First-principles data

DFT-PBEsol gives B2NAs (P-4m2, tetragonal) a volume of 9.5 Å³ per atom. GW (G0W0 from PBE) gives Al2PAs (R3m) (-3.6% biaxial strain in the (11-20) plane, other dimensions held) a computed Eg of 1.67 eV. revTPSS predicts that barium iron tantalate (P4/mmm, tetragonal) (remark: not the ground state) has a density of electronic states g(E) within roughly 0.2 eV on either side of the Fermi level of 0.223 states/eV per atom, a near-EF spin polarization of -52.50 % and a largest single-site spin moment (m_max) of 3.604 μB. MACE-MPA-0 (machine-learned potential) gives In2Zr3Na3C2 (P-4m2, tetragonal) a wavenumber of the lowest-lying optical phonon at the Brillouin zone centre (negative if imaginary) of -125.1 cm⁻¹. WC predicts that Ge3SiO8 (C2/m) has a computed Eg of 2.31 eV. DFT-PBEsol predicts that Sc2MnSe4 (Fd-3m) has a largest single-site spin moment (m_max) of 4.223 μB. In experiments on it, the ordered moment is 3.57 μB (for Mn, 1.25 K, neutron powder diffraction). DFT-PBEsol predicts that La2Na2Si3O10 (I4/mmm, tetragonal) (-2.4% biaxial strain in the (001) plane) has a volume of 10.4 Å³ per atom. DFT-PBEsol gives TiZrBa2O6 (P4mm, tetragonal) (+3% biaxial strain in the (001) plane) an εzz (z normal to the (001) plane) of -1.982 %. DFT-PBEsol gives CdNaSb (Pnma, orthorhombic) (+1.6% biaxial strain in the (001) plane) (remark: without LO-TO splitting) a top zone-centre optical mode of 153 cm⁻¹. SevenNet-l3i5 (machine-learned potential) predicts that NiPtCoFe (Pmmm, orthorhombic) (+1.5% biaxial strain in the (001) plane) has an energy relative to the unstrained structure of 4.789 meV/atom and a ⟨σ∥⟩ (tension positive) of 3.985 GPa. DFT-PBE gives wurtzite GaP (P63mc) (+3% biaxial strain in the (0001) plane) (remark: doubtful) an ε∞ (isotropic average) of 10.84 and a n∞ (orientational average) of 3.293. Experiment gives unstrained GaP (F-43m) a refractive index of 3.2 (optical region). Experiment gives unstrained GaP (cubic, F-43m) an electronic permittivity of 8.8. optB88-vdW gives ZrO2 (P42/nmc) a modulus of rigidity (Hill average) of 60.19 GPa, an isotropic Young's modulus in the Voigt–Reuss–Hill (VRH) scheme of 161.9 GPa, an elastic stiffness coefficient c11 of 345.5 GPa, an elastic stiffness coefficient c12 of 213.0 GPa and an elastic stiffness coefficient c13 of 56.54 GPa. Measurements on it find a Young's modulus of 205 GPa (298 K, partially stabilised with 3 mol% Y2O3). Measurements on ZrO2 (monoclinic, P21/c) find a shear modulus of 96.5 GPa. DFT-PBE gives TiHfMgBaO6 (F-43m, cubic) an electron band mass of 0.35 mₑ. DFT (LDA) gives hcp thulium (P6_3/mmc, hexagonal) (-1.5% biaxial strain in the (0001) plane) a unit-cell parameter a of 3.358 Å, a c-axis lattice parameter of 5.620 Å, a theoretical density of 10.22 g/cm3, an average nearest-neighbor distance of 3.358 Å, a smallest first-neighbour distance of thulium of 3.358 Å and a largest Tm–ligand distance in the first coordination shell of 3.414 Å. As measured, unstrained Tm (P63/mmc) has a density of 9.318 g/cm³ (298 K). As measured, unstrained Tm (hexagonal, P63/mmc) has a = 3.54 Å. PBE+U predicts that V6Ti2NaO13 (P1, triclinic) has a largest single-site spin moment (m_max) of 2.250 μB. SevenNet-l3i5 (machine-learned potential) predicts that AlPt2 (P6_3/mmc, hexagonal) has a volume of 15.1 Å³ per atom. DFT-PBE predicts that a sheet of NiCl2 has a wavenumber of the lowest-lying optical phonon at the Brillouin zone centre (negative if imaginary) of 163.8 cm⁻¹. DFT-PBE predicts that PtPdCo2Si4 (Pm) has an average Co-site bond length (10 nearest neighbors) of 2.579 Å. PET-OMAD-S (machine-learned potential) predicts that an ultrathin sheet of germanium selenide (+1% uniaxial strain in its plane, at right angles to a shortest lattice vector) has an energy relative to the unstrained structure of 0.213 meV/atom and a uniaxial stress (tension positive) of 0.167 N/m. DFT-PBEsol gives Sn3CuO4 (P4/mmm, tetragonal) (remark: doubtful: it includes the strain energy of another functional's geometry) a heat of formation of -0.85 eV per atom. SevenNet-l3i5 (machine-learned potential) gives Sr2TiNbO6 (P4/mmm) a volume of 13.0 Å³ per atom. DFT-PBEsol gives an ultrathin sheet of ZnTeMoO6 (on the lattice of CdTeMoO6) an electron band mass of 1.17 mₑ. DFT-r2SCAN gives ordered Nb1.5Ta1.5Al (Pmm2, orthorhombic) a theoretical density of 10.44 g/cm3, an average nearest-neighbor distance of 2.625 Å, a unit-cell parameter a of 5.105 Å, a lattice parameter b of 5.262 Å, a c-axis lattice parameter of 5.184 Å and an average Ta-site bond length (14 nearest neighbors) of 3.005 Å. DFT-PBE predicts that hexagonal SnFe3 (+1% biaxial strain in the (0001) plane) has a unit-cell parameter a of 5.518 Å, a c-axis lattice parameter of 4.280 Å, a theoretical density of 8.422 g/cm3, an average nearest-neighbor distance of 2.548 Å, a smallest first-neighbour distance of tin of 2.764 Å and a largest Sn–ligand distance in the first coordination shell of 2.769 Å. As measured, unstrained SnFe3 (P63/mmc) has a = 5.462, c = 4.354 Å (powder X-ray diffraction). DFT-PBE predicts that ZrNb2N3 (P-3m1, trigonal) (remark: doubtful) has a c-axis lattice parameter of 16.64 Å. DFT-PBE gives ReO3-type aluminum fluoride (started as R32) (remark: without LO-TO splitting) a top zone-centre optical mode of 627 cm⁻¹. DFT-PBEsol gives zirconium disulfide (P4_2/nmc, tetragonal) (remark: without LO-TO splitting) a top zone-centre optical mode of 369 cm⁻¹. In experiments on ZrS2 (1T trigonal, P-3m1), the highest zone-centre phonon is 334 cm⁻¹ (300 K, micro-Raman spectroscopy). DFT-r2SCAN gives Cs2PdAs2 (Cmcm) a volume of 34.5 Å³ per atom. MACE-MPA-0 (machine-learned potential) predicts that WHfN2 (P-6m2, hexagonal) has a bulk modulus B0 of 190 GPa. DFT-PBEsol predicts that Al3CuNiCo (Pm, monoclinic) (-0.75% biaxial strain in the (010) plane) has a density of electronic states g(E) within roughly 0.4 eV on either side of the Fermi level of 0.423 states/eV per atom, a near-EF spin polarization of -5.61 %, a largest single-site spin moment (m_max) of 0.403 μB, an energy relative to the unstrained structure of 0.735 meV/atom and a ⟨σ∥⟩ (tension positive) of -1.289 GPa. DFT-PBEsol predicts that TiSrN2 (P4/nmm, tetragonal) (at 15 GPa) (remark: doubtful) has an ε∞ (isotropic average) of 11.76 and a n∞ (orientational average) of 3.429. PET-OMat-S (machine-learned potential) predicts that In5AlN6 (P31m) has a heat of formation of -0.20 eV per atom.